Q: What does HSE06@PBE give for B2 cesium bromide (at 4 GPa)?
A: The calculated minimum direct band gap is 5.779 eV.
Experimentally, CsBr (CsCl type, Pm-3m) at ambient pressure has a band gap of 7.3 eV (mostly low-temperature values).

Task: estimate the AM05 result for monoclinic cesium dihydrogen phosphate (space group #11) (under uniaxial strain of -4.5% in the [001] direction, other dimensions fixed).
Answer: calculated minimum direct band gap 5.721 eV

Task: estimate the HSE06@PBE result for an atomically thin sheet of Hf2 S3 Se3 Zr1 (uniaxial Δa/a$_0$ = +2% at fixed transverse dimensions, with a the shortest lattice vector).
Answer: calculated minimum direct band gap 1.907 eV

Q: What does HSE06+D3(BJ)-ATM give for rhombohedral ordered In$_{0.75}$Ga$_{0.25}$As (space group #160) (constrained to the In$_3$GaP$_4$ lattice)?
A: The calculated minimum direct band gap is 0.891 eV.
In the lab, unstrained In0.75Ga0.25As (alloy, F-43m) shows a band gap of 0.57 eV (13 K, photoluminescence).

Task: estimate the r2SCAN result for monoclinic Ga3 In3 P4 Sb2 (space group #8).
Answer: calculated minimum direct band gap 0.615 eV

Task: estimate the GW (G₀W₀@PBEsol) result for Ga2AlAs3 (space group P3m1) (on the lattice of Ga2AlP3).
Answer: calculated minimum direct band gap 2.383 eV

Q: What does HSE06@PBE give for orthorhombic ordered W$_{0.75}$Mo$_{0.25}$O$_3$ (space group #25) (under biaxial strain of +1.5% in the (100) plane, other dimensions fixed)?
A: The calculated minimum direct band gap is 1.978 eV.

Q: What does GW (G₀W₀@PBE) give for tetragonal Br1 Cl2 Cs1 Pb1 (space group #123) (under uniaxial strain of -3% in the [100] direction, other dimensions fixed)?
A: The calculated minimum direct band gap is 2.438 eV.
Measurements on unstrained Br1 Cl2 Cs1 Pb1 (alloy, Pnma) find a band gap of 2.88 eV.

Task: estimate the PBE result for rhombohedral ordered PbS$_{0.6}$Te$_{0.4}$ (space group #166).
Answer: calculated minimum direct band gap 0.622 eV

Task: estimate the PBE0 result for orthorhombic Ga2 N5 Sc2 Y1 (space group #44).
Answer: calculated minimum direct band gap 2.804 eV

Q: What does HSE06@PBE give for orthorhombic B1 C2 N1 (space group #17) (uniaxial [001] strain of -1%)?
A: The calculated minimum direct band gap is 3.279 eV.

Task: estimate the HSE06@PBE result for triclinic Cd1 Hg5 S6 (space group #1).
Answer: calculated minimum direct band gap 2.130 eV

Q: What does LDA give for 2H-WSSe (space group P63mc)?
A: The calculated minimum direct band gap is 1.706 eV.
In experiments on WSSe (alloy, P63/mmc), the optical gap is 1.77 eV (1 layer, micro-photoluminescence peak).

Task: estimate the HSE06 result for a sheet of GeBi2S2Te2.
Answer: calculated minimum direct band gap 1.616 eV

Q: What does HSE06@PBE give for tetragonal O2 Pb1 Sn1 (space group #99) ((001) biaxial strain, ε = +1.2%)?
A: The calculated minimum direct band gap is 2.470 eV.

Q: What does HSE06@PBE give for monoclinic Bi1 Hf2 Li1 O6 (space group #12) ((001) biaxial strain, ε = -0.8%)?
A: The calculated minimum direct band gap is 4.253 eV.

Task: estimate the revTPSS result for an atomically thin sheet of S3 Sb1 Y1.
Answer: calculated minimum direct band gap 1.936 eV

Q: What does HSE06 give for trigonal Al2 As3 In1 (space group #156)?
A: The calculated minimum direct band gap is 1.597 eV.

Q: What does PBEsol give for trigonal ordered CuGa$_{0.5}$Al$_{0.5}$O$_2$ (space group #164)?
A: The calculated minimum direct band gap is 2.115 eV.

Q: What does HSE06 give for cubic SnC (tin carbide) (space group #216) (constrained to the TiC lattice) (remark: doubtful: the pseudopotential, basis or grid may have caused an error)?
A: The calculated minimum direct band gap is 4.472 eV.

Task: estimate the HSEsol result for 2H-cuprous aluminate.
Answer: calculated minimum direct band gap 3.884 eV

Task: estimate the PBEsol result for orthorhombic ordered Ga$_{0.25}$Sc$_{0.75}$N (space group #25) (at 8 GPa).
Answer: calculated minimum direct band gap 1.472 eV

Q: What does PBE+D3 give for PbSiC2 (space group P-4m2)?
A: The calculated minimum direct band gap is 1.044 eV.

Q: What does HSE06@PBE give for orthorhombic Bi1 I4 Li1 (space group #74) ((001) biaxial strain, ε = -0.5%)?
A: The calculated minimum direct band gap is 2.668 eV.